Computed values

At the GFN1-xTB (tight binding) level, rock-salt SiC in Fm-3m shows an energy relative to the R3m phase of 827.1 meV/atom.
At the PW91 level, the Tm-Y-Ag compound TmYAg2 in Fm-3m (+1.5% biaxial strain parallel to (111)) shows a magnetic moment of 0.32 Bohr magnetons per atom.
According to DFT-PBEsol, the Sc-In compound ScIn3 in Pm-3m (fixed LaIn3 cell) has a B0 of 27 GPa.
At the DFT (LDA) level, the yttrium aluminum nitride YAl5N6 in P-3m1 shows a V/N of 9.0 Å^3/atom.
According to DFT-PBEsol, HfSiC2 in R3m (remark: doubtful) has an ε∞ (isotropic average) of 12.29 and a direction-averaged n(0) of 3.506.
At the PET-OMat-S (machine-learned potential) level, WO3 in P4/nmm (remark: doubtful) shows a V/N of 14.3 Å^3/atom. When it is measured, the volume is 13.83 Å³/atom (diffraction).
At the DFT-PBE level, the Cu-Co compound CuCo in P3m1 shows a magnetic moment of 0.82 Bohr magnetons per atom.
At the Stillinger-Weber (force field) level, Cd6S2Se3Te in P3m1 shows an elastic stiffness c44 of 28.77 GPa, a polycrystalline Poisson's ratio ν (Hill average) of 0.259, a vL (polycrystal) of 4.125 km s⁻¹, a transverse elastic wave velocity in the polycrystal of 2.354 km s⁻¹ and a Debye temperature derived from elastic moduli of 257.6 K.